First-principles data

Crystal	Symmetry	Case	Functional	Remark	Result	measured
ordered Sc₀.₅Ga₀.₅N	P3m1, No. 156	(112̄0)-oriented surface, 10.2 Å thick film	PET-OMat-S (machine-learned potential)	-	surface energy 1.28 J/m^2	-
EuTe	Fm-3m	(001) surface, 9.6 Å film	PBEsol	-	surface energy 0.42 J/m^2	-
Ba2SrTi3O9	P4mm	neutral Ti vacancy (site 2 of 3), 30-atom cell, from the pure elements	MACE-MPA-0 (machine-learned potential)	-	defect formation enthalpy ΔHf 13.71 eV	-
Sc3Pb	I4/mmm	(100) surface, 6.5 Å film	r2SCAN	-	DOS within ~0.2 eV of EF 1.458 states/eV per atom	-
LaNbO₄	I4₁/a, No. 88	(001)-oriented surface, 11.7 Å thick film	rev-vdW-DF2	-	calculated bandgap 3.93 eV	bulk LaNbO4 (monoclinic fergusonite, C2/c): band gap 4.35 eV (powder, UV-vis diffuse reflectance)
TaWMo2Se8	Pmm2	Sb substituting for Se (next to 1 Mo and 2 W), 1 in 16	PET-OMAD-S (machine-learned potential)	doubtful: it includes the strain energy of another functional's geometry	substitution energy 1.60 eV	-
ordered GaTeCl₀.₅I₀.₅	P2/m, No. 10	two-dimensional crystal, 4 layers thick	PBE+D3(BJ)	-	harmonic mean of the directional hole effective masses 0.442 m0	-
Ga3AlN4	C2/m	(010) surface, 7.5 Å film	r²SCAN+D4	-	surface energy 2.76 J/m^2	-
Tl₄V₂O₇	P3̄m1, No. 164	-	PBE	-	average volume per atom 19.5 A^3/atom	volume 18.17 Å³/atom (293 K, diffraction)
ordered Sn₀.₅Ge₀.₅O₂	Cmmm, No. 65	neutral vacant Ge site (Va_Ge), relative to the pure elements, supercell of 24 atoms	LAK	doubtful: it includes the strain energy of another functional's geometry	defect formation enthalpy ΔHf 12.38 eV	-
LiNbO3-type ZnSnO₃	-	-	PBEsol	-	a 5.286 Å; c-axis lattice parameter 14.02 Å	a = 5.262, c = 14.003 Å (powder)
FeCo₂Ni₂	C2/m, No. 12	(100)-oriented surface, 14.2 Å thick film	RPBE	-	E_vac − EF 4.42 eV	-
full-Heusler MnCo₂Ge	-	neutral vacant Ge site (Va_Ge), supercell of 32 atoms	PBE	-	mean outward displacement of first-shell atoms from the defect site -0.020 Å; largest displacement magnitude among host-lattice atoms 0.050 Å	-
rocksalt HfC	-	(001)-oriented surface, 9.3 Å thick film	PBE	-	surface energy 1.75 J/m^2	HfC (phase not stated): mean surface energy 2.13 J/m² (1723 K, multiphase equilibrium)
VCl3	-	sheet	HSE06	-	calculated bandgap 2.83 eV	-
HfZrTi3N5	Imm2	-	PBEsol	-	ρ_calc 7.786 g/cm³; average distance from each atom to its closest neighbor 2.150 Å; a 3.074 Å; lattice parameter b 4.357 Å; c-axis lattice parameter 15.39 Å; average distance from Zr to its 6 nearest neighbors 2.208 Å	-